Computed values

At the DFT (PBEsol) level, Ba2ScTaO6 in P4/mmm shows a lowest q = 0 optical phonon frequency ν_opt (minus sign if imaginary) of -48.99 cm⁻¹. At the DFT (PBEsol) level, Pb3Cd2S2Te3 in Cm (remark: doubtful: a label or description may not fit the structure that was computed) shows an average distance from the Cd site to its first coordination shell of 2.802 Å. Experiment gives C24H12Cl4N4O2S8 (P-1) a = 3.757, b = 12.243, c = 15.804 Å (293.1 K, X-ray diffraction, on the paper's own axes). At the r²SCAN+D3(BJ) level, C₂₄H₁₂Cl₄N₄O₂S₈ in P1̄, triclinic (at p = 1.5 GPa) shows a lattice parameter a of 3.577 Å, a unit-cell edge length b of 11.68 Å, a c-axis length of 15.51 Å, a ρ of 2.063 g cm⁻³, a mean nearest-neighbour distance of 1.303 Å and a d_min(S–first shell) of 1.711 Å. According to PBEsol+SOC, SnRh₂Np₂ in P4/mbm, tetragonal (+3% axial strain in the [001] direction) has a net spin moment of 1.12 μ_B/atom. According to r2SCAN meta-GGA, ErKO₂ in R3̄m, rhombohedral (+0.8% axial strain in the [0001] direction) has a net spin moment of 0.75 μ_B/atom. According to PET-OMat-S (machine-learned potential), CoRhScSi₂ in C2, monoclinic (-1% axial strain in the [100] direction) has an atomic volume of 14.6 Å^3/atom. At the MACE-MPA-0 (machine-learned potential) level, MgMn₂Ti in P4/mmm, tetragonal (remark: without LO-TO splitting) shows a highest optical phonon frequency at Γ of 309 cm⁻¹. At the HSE06 hybrid DFT level, InAgSeS in R3m, rhombohedral shows a theoretical bandgap energy of 0.61 eV.